Computed values

Formula  Space group  Case  measured  Functional  Volume per atom [Å^3/atom]
TiTaRu$_{2}$  P4/mmm, No. 123  -  -  MS2  15
CaCN2  R-3m  -  volume = 14.54 Å³/atom (diffraction)  PET-OMAD-S (machine-learned potential)  14
In$_{2}$ScGa$_{2}$AlN$_{6}$  Cm, No. 8  +1% uniaxial strain along [001]  -  DFT-PBEsol  13
CaZnGeBi$_{2}$  P$\bar{6}$m2, No. 187  -  -  DFT (LDA)  29
titanium dioxide(B)  C2/m, No. 12  +0.8% biaxial strain in the (001) plane  unstrained TiO2 (P42/mnm): volume = 10.39 Å³/atom (300 K, diffraction)  PET-OMat-S (machine-learned potential)  12
TiHf$_{2}$VO$_{8}$  P2, No. 3  -  -  MACE-MPA-0 (machine-learned potential)  13
ordered W$_{0.5}$Mo$_{0.5}$S$_{1.75}$Se$_{0.25}$  Cm, No. 8  -0.5% uniaxial strain along [001]  -  MACE-MPA-0+D3(BJ) (machine-learned potential)  18
Sr3AsBi  Pm-3m  -  -  r2SCAN+SOC  40
HfZr2NbO8  Pmm2  +1.2% biaxial strain in the (001) plane  -  PET-OMat-S (machine-learned potential)  12
stannite Cu2MnSnS4  I-42m  +0.75% biaxial strain in the (001) plane  -  MACE-MPA-0 (machine-learned potential)  21
L21 MnNi$_{2}$Si  -  -  -  DFT (LDA)  11
ordered In$_{0.5}$Ga$_{0.5}$As  P3m1, No. 156  -  -  PET-OMat-S (machine-learned potential)  27
Cu$_{3}$AgBr$_{4}$  P$\bar{4}$3m, No. 215  -1% biaxial strain in the (001) plane  -  GFN1-xTB (tight binding)  26
SnSi$_{5}$  P$\bar{6}$m2, No. 187  -  -  DFT (r2SCAN)  22
ordered Hg$_{0.5}$Zn$_{0.5}$S  P3m1, No. 156  -  -  DFT (LDA)  22
orthorhombic sodium hydroxide  -  at 3 GPa  NaOH (P21/m) at ambient pressure: volume = 10.98 Å³/atom (diffraction)  SevenNet-0 (machine-learned potential)  10